DFT results

NiWO4 (space group P2/c), Hf substituting for W, 1 in 4 by r²SCAN (remark: not the ground state) => lattice constant a 4.549 Å, lattice parameter b 5.568 Å, unit-cell parameter c 4.963 Å, average distance from the impurity site to the 6 nearest atoms 2.085 Å, relative variation of the volume per atom -1.167 %
HfTiNi2Ge4 (space group No. 99) by r²SCAN => lattice constant a 3.746 Å, unit-cell parameter c 8.631 Å
WPd3Cu2 (space group No. 123) by r²SCAN => lattice constant a 2.776 Å, unit-cell parameter c 10.78 Å, ρ_calc 12.60 g cm⁻³, average nearest-neighbor distance 2.637 Å, shortest interatomic distance d_min 2.594 Å
Ru5Al6 (space group C2/m), Zn substituting for Al (13-fold site), 1 in 18 by r²SCAN => lattice constant a 7.316 Å, lattice parameter b 12.47 Å, unit-cell parameter c 4.180 Å, average distance from the impurity site to the 13 nearest atoms 2.766 Å, relative variation of the volume per atom -0.064 %
gallium niobate (space group No. 82), Zr substituting for Nb (Zr_Nb), 1 in 4 by r²SCAN => lattice constant a 5.983 Å, unit-cell parameter c 8.595 Å, average distance from the impurity site to the 4 nearest atoms 1.950 Å, relative variation of the volume per atom 2.235 %
YCo9Si2 (space group No. 141), Ni substituting for Co (Ni_Co) (12-fold site), 1 in 18 by PBEsol => lattice constant a 9.522 Å, unit-cell parameter c 6.190 Å, average distance from the impurity site to the 12 nearest atoms 2.556 Å, relative variation of the volume per atom 0.014 %
MgTa4Rh5 (space group No. 123) by r²SCAN => lattice constant a 2.907 Å, unit-cell parameter c 18.34 Å
TiFe2Al5 (space group No. 139) by r²SCAN => lattice constant a 3.843 Å, unit-cell parameter c 15.27 Å
TiCuSn4 (space group No. 124), W substituting for Ti (W_Ti), 1 in 4 by r²SCAN => lattice constant a 6.806 Å, unit-cell parameter c 5.442 Å, average distance from the impurity site to the 10 nearest atoms 2.842 Å, relative variation of the volume per atom -0.318 %
VPt3Zn2 (space group No. 123) by r²SCAN => lattice constant a 2.783 Å, unit-cell parameter c 10.95 Å, ρ_calc 15.02 g cm⁻³, average nearest-neighbor distance 2.667 Å, shortest interatomic distance d_min 2.662 Å
Ti2Ag (space group I4/mmm), Cu substituting for Ti, 1 in 18 by r²SCAN => lattice constant a 2.893 Å, unit-cell parameter c 12.10 Å, average distance from the impurity site to the 12 nearest atoms 2.840 Å, relative variation of the volume per atom -1.192 %
ordered GeS0.125Se0.875 (space group No. 6) by r2SCAN+rVV10 => lattice constant a 4.542 Å, lattice parameter b 7.544 Å, unit-cell parameter c 10.90 Å
TaIr2Cu (space group No. 139), Ru substituting for Ir (Ru_Ir), 1 in 16 by r²SCAN => lattice constant a 4.010 Å, unit-cell parameter c 7.182 Å, average distance from the impurity site to the 12 nearest atoms 2.734 Å, relative variation of the volume per atom -0.098 %
TiTa2Nb6 (space group No. 12) by r²SCAN => lattice constant a 13.65 Å, lattice parameter b 4.668 Å, unit-cell parameter c 5.442 Å, ρ_calc 9.961 g cm⁻³, average nearest-neighbor distance 2.810 Å, cell angle beta (conventional cell) 111.6 degrees
Ta3Mo2Fe (space group No. 123) by r²SCAN => lattice constant a 3.186 Å, unit-cell parameter c 9.440 Å, ρ_calc 13.70 g cm⁻³, average nearest-neighbor distance 2.737 Å, shortest interatomic distance d_min 2.711 Å
La3Ru2Cu4 (space group No. 12) by r²SCAN => lattice constant a 10.98 Å, lattice parameter b 4.225 Å, unit-cell parameter c 8.300 Å, ρ_calc 7.758 g cm⁻³, average nearest-neighbor distance 2.642 Å, cell angle beta (conventional cell) 104.0 degrees
Y2Al (space group No. 62) by PBEsol => lattice constant a 6.490 Å, lattice parameter b 5.061 Å, unit-cell parameter c 9.370 Å, ρ_calc 4.420 g cm⁻³, average nearest-neighbor distance 3.065 Å, shortest interatomic distance d_min 3.038 Å; vs measured: a = 6.642, b = 5.084, c = 9.469 Å (on the paper's own axes), density = 4.344 g/cm³ (X-ray density)
MnPt3 (space group No. 194) by PBEsol => lattice constant a 5.465 Å, unit-cell parameter c 4.511 Å
Zr4GaGe7 (space group No. 5) by r²SCAN => lattice constant a 5.369 Å, lattice parameter b 5.367 Å, unit-cell parameter c 15.34 Å
Mg2Cd3HgTe6 (space group No. 156) by r²SCAN => lattice constant a 4.623 Å, unit-cell parameter c 22.56 Å
roquesite (copper indium sulfide), Li substituting for Cu (Li_Cu), 1 in 8 by r²SCAN => lattice constant a 5.538 Å, unit-cell parameter c 11.15 Å, average distance from the impurity site to the 4 nearest atoms 2.398 Å, relative variation of the volume per atom 0.756 %
Pd2Te3 (space group No. 166) by r²SCAN => lattice constant a 4.011 Å, unit-cell parameter c 25.34 Å
LaTi2Zn9 (space group No. 12) by r²SCAN => lattice constant a 8.999 Å, lattice parameter b 5.196 Å, unit-cell parameter c 8.850 Å
NiPt (space group No. 12), Ag substituting for Ni (Ag_Ni) (next to 4 Ni and 8 Pt), 1 in 16 by r²SCAN => lattice constant a 5.363 Å, lattice parameter b 5.348 Å, unit-cell parameter c 7.917 Å, average distance from the impurity site to the 12 nearest atoms 2.725 Å, relative variation of the volume per atom 1.659 %